{"compound": "rhombohedral Fe3 Ni1", "space_group": "R3̄m", "method": "MACE-MPA-0 (machine-learned potential)", "volume [Å³/atom]": 11.7}
{"compound": "Ba4SiGe3", "space_group": "Cm", "system": "+1.6% uniaxial strain along [010]", "method": "rMS-RPBEl", "density of states within about 0.2 eV of the Fermi level [states/eV per atom]": 0.275}
{"compound": "tetragonal carbon diselenide (CSe₂)", "space_group": "P4₂/mnm", "system": "shear strain of +0.75% between the [110] and [001] directions", "method": "LAK", "remark": "doubtful", "hole mass (harmonic mean over directions) [m_e]": 0.935}
{"compound": "triclinic Cd2 Hg2 S3 Se3 Zn2", "space_group": "P1", "system": "P1 ordering, 75% unlike pairs", "method": "DFT-PBEsol", "mean electron mass [m_e]": 0.04}
{"compound": "tetragonal Ga1 Ge3 Ir4 La2", "space_group": "P4̄m2", "system": "lattice parameters set to La₂Ir₄GaSi₃ values", "method": "hybrid DFT (HSE06)", "density of states within about 0.2 eV of the Fermi level [states/eV per atom]": 0.487}
{"compound": "orthorhombic Pb1 Se2 Sn1", "space_group": "Amm2", "method": "rVV10", "mean electron mass [m_e]": 0.12}
{"compound": "orthorhombic Fe1 H1 O3 Sr2", "space_group": "Immm", "method": "DFT (r2SCAN)", "net moment [μB/atom]": 0.58}
{"compound": "tetragonal Cr1 Rh1 Ti2", "space_group": "P4/mmm", "method": "PET-OMat-S (machine-learned potential)", "remark": "without LO-TO splitting", "top optical phonon [cm-1]": 315}
{"compound": "monoclinic Se4 Sn1 Zr1", "space_group": "P2/m", "system": "lattice parameters set to ZrPtSe₄ values", "method": "r2SCAN+D3(BJ)", "mean distance to the nearest neighbour [Å]": 2.661, "mean distance from the Sn site to its 6 nearest neighbours [Å]": 2.679}
{"compound": "A15 Cr3Pt", "space_group": "Pm-3n", "system": "at 5 GPa", "method": "DFT-PBEsol", "volume [Å³/atom]": 12.1, "experiment": "Cr3Pt (Pm-3n) at ambient pressure: volume 13.03 Å³/atom (diffraction)"}
{"compound": "tetragonal C1 Cd1 Ni2 Ru1", "space_group": "P4/mmm", "method": "MACE-MPA-0 (machine-learned potential)", "shear modulus (Hill average) [GPa]": 60.10, "Young's modulus (Hill average) [GPa]": 160.0, "elastic constant C11 [GPa]": 236.4, "elastic constant C12 [GPa]": 117.1, "elastic constant C13 [GPa]": 104.4, "elastic constant C33 [GPa]": 302.6}
{"compound": "RuInSe4", "space_group": "P21/c", "method": "MACE-MPA-0 (machine-learned potential)", "remark": "doubtful: it relaxed to a cell whose proportions differ from the given one's by over 8%", "shear modulus (Hill average) [GPa]": 24.70, "Young's modulus (Hill average) [GPa]": 66.95, "Poisson's ratio (Hill average)": 0.355, "longitudinal speed of sound in a polycrystal [km/s]": 4.078, "transverse speed of sound in a polycrystal [km/s]": 1.931, "elastic Debye temperature [K]": 230.1}
{"compound": "tetragonal Ge2 Mn1 Se1 Te2", "space_group": "I4/mmm", "method": "r2SCAN+rVV10", "remark": "not the ground state", "net moment [μB/atom]": 0.83}
{"compound": "trigonal As1 B3 Ga5 N7", "space_group": "P3m1", "method": "hybrid DFT (HSE06)", "density of states within about 0.4 eV of the Fermi level [states/eV per atom]": 0.053}
{"compound": "Ta3V2Al6", "space_group": "Cmmm", "method": "DFT (r2SCAN)", "energy of formation [eV/atom]": -0.19}
{"compound": "monoclinic Al4 Co3 Cu1", "space_group": "P2/m", "method": "mBEEF", "volume [Å³/atom]": 11.8}
{"compound": "monoclinic thionyl chloride (SOCl₂)", "space_group": "P2₁/c", "method": "HSE03", "calculated band gap [eV]": 4.86}
{"compound": "RbSrCl3", "space_group": "R-3", "method": "GW (G0W0 from r2SCAN)", "calculated band gap [eV]": 8.28}
{"compound": "orthorhombic strontium arsenide (Sr₃As₂)", "space_group": "Fdd2", "method": "DFT-PBEsol", "volume [Å³/atom]": 35.7}
{"compound": "rhombohedral thallium hexafluoroantimonate (TlSbF₆)", "space_group": "R3̄", "method": "MS2", "hole mass (harmonic mean over directions) [m_e]": 3.416, "energy relative to the R-3m structure [meV/atom]": -1.59}
{"compound": "rhombohedral F6 Fe1 Rb1", "space_group": "R3̄m", "system": "magnetic ordering: UUD", "method": "DFT-PBEsol", "largest spin moment on one atom [μB]": 2.298, "energy relative to the parallel start [meV per Fe atom]": -2.398}
{"compound": "monoclinic C₆H₂Cl₂O₄", "space_group": "P2₁/c", "method": "r2SCAN+D3(BJ)", "mean electron mass [m_e]": 3.20}
{"compound": "orthorhombic Cd1 Pb3 Se4", "space_group": "Amm2", "system": "pressurized to 2 GPa", "method": "M08-SO", "calculated smallest direct gap [eV]": 2.912, "median energy of the optical transitions [eV]": 5.260}
{"compound": "tetragonal Mo1 Si2 V5", "space_group": "P4̄m2", "method": "PBEsol+DMFT", "calculated band gap [eV]": 0.00}